DFT results

compound & space group & case & method & volume [Å³/atom] & observed \\
\hline
Li$_{3}$Zn$_{2}$ & R-3m & - & MACE-MPA-0 (machine-learned potential) & 15.3 & - \\
Ga$_{2}$SeTe$_{3}$Tl$_{2}$ & Fmm2 & +0.75% uniaxial strain parallel to [100] & PBEsol & 28.5 & - \\
Bi$_{3}$LiNa$_{2}$S$_{6}$ & P2/m & - & PET-MAD-S 1.6 (machine-learned potential) & 22.4 & - \\
Ga$_{3}$O$_{6}$Sc & Cm & - & PBEsol & 10.6 & - \\
SnWO5 & Pm & -2.4% uniaxial strain along [100] & PBE & 13.7 & - \\
AsIn$_{4}$N$_{3}$ & P-43m & - & GFN1-xTB (tight binding) & 19.4 & - \\
Sn3Ge2SiN8 & Pm & +1.5% uniaxial strain along [100] & PBE & 14.3 & - \\
NbO$_{6}$Sr$_{2}$Y & P4/mmm & - & SevenNet-l3i5 (machine-learned potential) & 15.2 & NbO6Sr2Y (P21/c): volume 14.05 Å³/atom (293 K, diffraction) \\
AsInScTa & Pmmn & - & r²SCAN & 21.0 & - \\
MoO$_{5}$Sn & I4mm & at p = 1.5 GPa & PET-OMat-S (machine-learned potential) & 18.6 & - \\
Co$_{3}$RuSi$_{8}$ & C2/m & at p = 3 GPa & PBE & 13.2 & - \\
beta-Ag$_{2}$Te & P2$_{1}$/c & under biaxial strain of -1.5% in the (010) plane & r²SCAN & 22.8 & unstrained Ag2Te (P21/c): volume 22.58 Å³/atom (295 K, diffraction) \\
demicheleite-(Br) (BiSBr) & Pnma & +0.75% uniaxial strain along [010] & PET-OMat-S+D3(BJ) (machine-learned potential) & 26.9 & unstrained BiSBr (Pnma): volume 26.00 Å³/atom (diffraction) \\
TiCr2Ge6 & C222 & -1.5% biaxial strain in the (001) plane & PET-OMat-S (machine-learned potential) & 14.5 & - \\
AuHf$_{2}$ & I4/mmm & - & PBEsol & 19.8 & volume 20.19 Å³/atom (diffraction) \\
L10 FeNi & P4/mmm & under biaxial strain of +1.5% in the (100) plane & EAM (force field) & 11.6 & unstrained FeNi (P4/mmm): volume 11.49 Å³/atom (diffraction) \\
AlSb$_{4}$Sc$_{2}$Y & Pmmm & at p = 5 GPa & SCAN & 24.3 & - \\
ordered MgSe$_{0.25}$Te$_{0.75}$ & P-4m2 & under biaxial strain of -0.75% in the (100) plane & MACE-MPA-0 (machine-learned potential) & 32.0 & - \\
As$_{2}$BIn & P3m1 & - & PBE & 21.1 & - \\
ordered Hf$_{0.75}$Zr$_{0.25}$O$_{2}$ & P-42m & +2% uniaxial strain parallel to [001] & PBEsol & 11.1 & - \\
ordered Ge$_{0.875}$Si$_{0.125}$ & Pmm2 & under biaxial strain of -1.5% in the (100) plane & GFN1-xTB (tight binding) & 23.6 & - \\
ordered Sn$_{0.2}$Ge$_{0.1}$Si$_{0.7}$ & R3m & under biaxial strain of -1.5% in the (0001) plane & r²SCAN & 22.5 & - \\
CaSrHf2O6 & P4/mmm & at 12 GPa & LDA & 12.6 & - \\
As$_{2}$GaIn$_{3}$Sb$_{2}$ & P-4m2 & - & PBEsol+D3 & 29.9 & - \\
MoN$_{4}$Ti$_{2}$V & Cm & under biaxial strain of +1.2% in the (010) plane & PET-MAD-S 1.6 (machine-learned potential) & 9.6 & - \\
HfN$_{4}$Nb$_{2}$Ti & P2/m & under biaxial strain of +1.5% in the (001) plane & PET-MAD-S 1.6 (machine-learned potential) & 10.8 & - \\
O$_{3}$PbSn & I4/m & - & PBE & 18.3 & O3PbSn (Fd-3m): volume 15.39 Å³/atom (diffraction) \\
Nb$_{2}$O$_{6}$W & P4$_{2}$/mnm & - & PBEsol & 11.4 & - \\
AgGaSeTe & Cc & +1.2% biaxial strain in the (001) plane & PBEsol & 27.1 & - \\
KZn2Ga2 intermetallic & P4/nmm & - & SevenNet-l3i5 (machine-learned potential) & 22.6 & - \\
Al$_{2}$BO$_{6}$Y & R32 & - & PBEsol & 9.4 & - \\
HgSSeZn & Pmm2 & - & r²SCAN & 24.2 & - \\